1. CdHg4SeTe4 (space group R3m), +3% biaxial strain in the (11-20) plane: DFT (r2SCAN) volume 35 Å³ per atom
2. cubic Ti2C: MS-PBEl volume 13 Å³ per atom
3. Ir2Cr (space group C2/m): HISS volume 14 Å³ per atom
4. SrNiAuCd (space group R3m): MACE-MPA-0 (machine-learned potential) volume 24 Å³ per atom
5. Pb3O4 (space group Pbam), +1.5% biaxial strain in the (100) plane: DFT (PBEsol) volume 17 Å³ per atom [lab value: unstrained Pb3O4 (P42/mbc): volume 18.20 Å³/atom (293 K, diffraction)]
6. Al4InPtY (space group P4/mmm): SevenNet-l3i5 (machine-learned potential) volume 19 Å³ per atom
7. Cd2SrRb2O4 (space group C2/m): OFR2 volume 20 Å³ per atom
8. RuRh2Ta (space group P4/mmm): PET-OMat-S (machine-learned potential) volume 15 Å³ per atom
9. In2Ag2SeS3 (space group C2), (001) biaxial strain, ε = +0.5%: HSE12 volume 26 Å³ per atom
10. AlIn3Sc3N7 (space group R3m): DFT (PBEsol) volume 11 Å³ per atom
11. PtYAs (space group P6_3mc): hybrid DFT (HSE06) volume 20 Å³ per atom
12. Cu2Sb-type MnAlGe (space group P4/nmm), +1% biaxial strain in the (110) plane: DFT (r2SCAN) volume 15 Å³ per atom [lab value: unstrained MnAlGe (P4/nmm): volume 15.15 Å³/atom (diffraction)]
13. Cu2GeO3 (space group Imm2): DFT (r2SCAN) volume 12 Å³ per atom
14. InRhCuHf (space group F-43m): hybrid DFT (HSE06) volume 17 Å³ per atom
15. AlGaHf4N2 (space group P-6m2): PET-MAD-S 1.6 (machine-learned potential) volume 16 Å³ per atom
16. SnNbHf (space group Fmm2): TM volume 20 Å³ per atom
17. zinc-blende HgTe, uniaxial strain ε = -0.5% along [110]: DFT (PBEsol) volume 35 Å³ per atom [lab value: unstrained HgTe (F-43m): volume 33.85 Å³/atom (diffraction)]
18. ZrO2 (space group Pca21), -0.5% biaxial strain in the (010) plane: rigid-ion Morse (force field) volume 11 Å³ per atom [lab value: unstrained ZrO2 (Pca21): volume 11.28 Å³/atom (diffraction)]
19. RuNb2Ta (space group F-43m): DFT (r2SCAN) volume 17 Å³ per atom
20. Ag2KSbSe4 (space group I-42m), (100) biaxial strain, ε = +0.5%: MACE-MPA-0 (machine-learned potential) volume 30 Å³ per atom
21. BaPtWO6 (space group P312): DFT (r2SCAN) volume 15 Å³ per atom
22. SrCuH3 (space group Cmc21), at 2.5 GPa: DFT (r2SCAN) volume 12 Å³ per atom
23. Pb3SnSeTe3 (space group P4/mmm): DFT (PBEsol) volume 32 Å³ per atom
24. BiPb2Sr (space group P4/mmm): hybrid DFT (HSE06) volume 32 Å³ per atom